First-principles data

We ran HSE06@PBE on the (010) surface of M'-YTaO4 [P2/c] (5.4 Å film) and found that its calculated band gap is 6.63 eV. Experiment gives YTaO4 (P2/c) an optical gap of 5.1 eV (at an unstated temperature, from absorption and luminescence, on a powder).
When ordered Ga0.75Al0.25N(11-20) surface [P3m1] (4.8 Å thick) is calculated with WC, the calculated band gap is 1.36 eV. In the lab, Ga0.75Al0.25N (alloy, amorphous) shows an optical gap of 4.1 eV (film, from transmission cutoff near 300 nm, UV-visible transmission).
When 4H-SiC(10-10) surface (H-capped slab of thickness 8.0 Å) is calculated with HSE06@PBE, the calculated band gap is 3.76 eV. In the lab, bulk SiC (4H, P63mc) shows a band gap of 3.26 eV (300 K).
When beta-Ge3N4(0001) surface (6.2 Å thick) is calculated with HSE06@PBE, the calculated band gap is 2.30 eV.
When AlGaLi2O4(010) surface [C2/m] (5.8 Å thick) is calculated with HSE06@PBE, the calculated band gap is 4.78 eV.
When Ta2O5(100) surface [Cmmm] (7.7 Å thick) is calculated with HSE06@PBE, the calculated band gap is 4.40 eV. Experimentally, bulk Ta2O5 (orthorhombic) has a band gap of 4.1 eV.
We ran HSE06@PBE on Al2GaSb3(010) surface [Imm2] (6.6 Å thick) and found that its calculated band gap is 0.62 eV.
When Ti2PbBaO6 [P4mm] is calculated with optB88-vdW, the calculated band gap is 1.81 eV.